First-principles data

formula	symmetry	case	method	remark	theoretical E_g [eV]	experimental value
SrCaGaTaO6	I-4, #82	-	PBE0@PBE	-	6.87	-
Al3As2Sb	Imm2	-	GGA-PBE	-	1.14	-
RhPt	P4/mmm, #123	-	GGA-PBEsol	-	0.00	-
zinc-blende ZnSe	F-43m	(110) surface, 12.0 Å film	HSE06@PBE	-	2.74	bulk ZnSe (F-43m): band gap = 2.8 eV (bulk)
Sn3PtSe4S4	C2/m, #12	-	HSE06@PBE	-	0.83	-
FePbGeTaO6	F-43m, #216	-	r²SCAN	-	0.94	-
B1 GeC	-	-	RPBE	-	0.00	-
EuZn3	Fm-3m, #225	-	GGA-PBEsol	-	0.00	-
monoclinic GaAlO3	-	-	HSE06@PBE	-	5.07	GaAlO3 (alloy, R-3c): band gap = 6.45 eV (film, XPS energy-loss onset)
(11-20) SnCdSeTe surface	R3m, #160	6.4 Å thick film	GGA-PBEsol	-	1.29	-
ordered Hg0.4Mg0.6S0.4Te0.6	Cm, #8	-	HSE03	-	0.18	-
ordered Cd0.5Zn0.5Se0.5Te0.5	R3m, #160	-	HSE	-	1.71	-
(11-20) AlBN2 surface	P3m1, #156	5.7 Å thick film	GGA-PBE	-	2.36	-
(010) ordered Rb0.5K0.5Re2As2 surface	C2/m, #12	5.9 Å thick film	GGA-PBEsol	-	0.00	-
(010) ordered Ge0.5SiSn0.5C surface	Cm, #8	5.2 Å thick film	GGA-PBEsol	-	0.00	-
Fe4Co	C2/m	-	GGA-PBEsol	doubtful	0.00	-
In2AlAs3	I-4m2, #119	-	GGA-PBEsol	-	0.25	-
L12 ScIr3	Pm-3m	-	r²SCAN	-	0.00	-
HfZr2Se6	R-3, #148	nanosheet, 3-layer slab	PBE+D3(BJ)	-	0.26	-
Co3Ir6Ag2Cu	Pm, #6	-	GGA-PBEsol	-	0.00	-
(110) CoNiCu surface	I4mm, #107	5.2 Å thick film	GGA-PBE	-	0.00	-
(100) SrCu2Sb2 surface	P4/nmm, #129	11.3 Å thick film	DFT-LDA	-	0.00	bulk SrCu2Sb2 (P4/nmm): band gap = 0 eV (a metal, no gap)
ordered LiI0.25Cl0.75	Pm-3m, #221	-	GGA-PBEsol	-	5.26	-
ordered Zn0.5Cd0.5Al2O4	F-43m, #216	-	SCAN	-	3.63	-
Cs	-	(110) film, about 8 Å thick	GGA-PBEsol	-	0.00	-
BiAlS3	P3m1, #156	nanosheet, 3-layer slab	DFT-LDA	-	0.00	-
(11-20) NiCo2SiGe surface	P-6m2, #187	5.7 Å thick film	vdW-DF	-	0.00	-
Hf3S4Se2	Cm, #8	nanosheet, 1L	vdW-DF-cx	-	0.82	-
Hf3Ge2SiN8	C2/m, #12	-	HSE06@PBE	-	2.33	-
ordered Hf0.25Zr0.75Se0.5S1.5	C2, #5	-	GFN1-xTB (tight binding)	-	0.74	-
ordered CrCl1.5Br1.5	R3, #146	-	DFT-LDA	-	1.20	-
(100) tetragonal HfO2 surface	-	7.1 Å thick film	HSE06@PBE	-	5.59	bulk HfO2 (phase not stated): band gap = 5.78 eV